Calculated properties

crystal & symmetry & system & observed & functional & remark & result \\
\hline
CoFe & P-3m1, no. 164 & - & CoFe (Pm-3m): volume = 11.66 Å³/atom (diffraction) & GGA-PBEsol & not the ground state & mean atomic volume 10.0 A^3/atom \\
SrBi2PbO6 & R3 & - & - & SevenNet-0 (machine-learned potential) & without LO-TO splitting & highest Γ-point phonon frequency 467 cm⁻¹ \\
MnFe4Co2Pt & I4/mmm & - & - & rVV10 & - & magnetic moment 2.22 μ_B/atom \\
Al4C5Hf & R-3m, no. 166 & - & - & GGA-PBEsol & - & density of states within about 0.2 eV of the Fermi energy 0.431 states/eV per atom \\
Rb3SiTe3 & C2/m, no. 12 & - & - & r²SCAN & - & average electron effective mass 0.55 m₀ \\
Ge2Ni3Ru3Si2 & Cm, no. 8 & -0.5% (010) biaxial strain & - & SevenNet-l3i5 (machine-learned potential) & - & strain energy E_s 0.274 meV/atom; average in-plane normal stress (+ tensile, − compressive) -0.628 GPa \\
Mo2Co5NiAl4 & I4/mmm & - & - & PET-OMat-S (machine-learned potential) & without LO-TO splitting & highest Γ-point phonon frequency 397 cm⁻¹ \\
Al4Cu5Ru & P3m1, no. 156 & - & - & HISS & - & magnetic moment 0.14 μ_B/atom \\